DFT results

Formula & Symmetry & Theory & Result & experiment \\
\hline
hexagonal lutetium zinc phosphide Lu2Zn3P4 & P6_3/mmc & r²SCAN & net spin moment 0.00 Bohr magnetons per atom & - \\
rhombohedral potassium iridium cadmium hydride KIrCdH6 & R3m & HSE & calculated bandgap energy 4.20 eV & - \\
trigonal Y2PBr2 & P-3m1 & r²SCAN & r2SCAN resistivity of a square wire of width 8 nm at 300 K 37.0 μΩ cm & - \\
rhombohedral germanium(II) iodide & R-3m & HSE & calculated minimum vertical gap between the valence and conduction bands 2.69 eV & GeI2 (P-3m1): band gap = 2.59 eV (optical measurement) \\
Nb3Ru & Fm-3m & r²SCAN & ρ 9.48 g/cm3; energy relative to the most stable decomposition products 14 meV per atom; cohesion energy 6.63 eV/atom; electronic density of states at the Fermi level N(E_F) 0.57 per eV per atom & - \\
hexagonal NbSeS & P6_3mc & GGA-PBEsol & net spin moment 0.00 Bohr magnetons per atom & - \\
orthorhombic lithium gold sulfide Li3AuS2 & Ibam & HSE & calculated bandgap energy 2.74 eV & - \\
CsNaO & Pmn21 & r²SCAN+rVV10 & E_f -1.22 eV/atom & - \\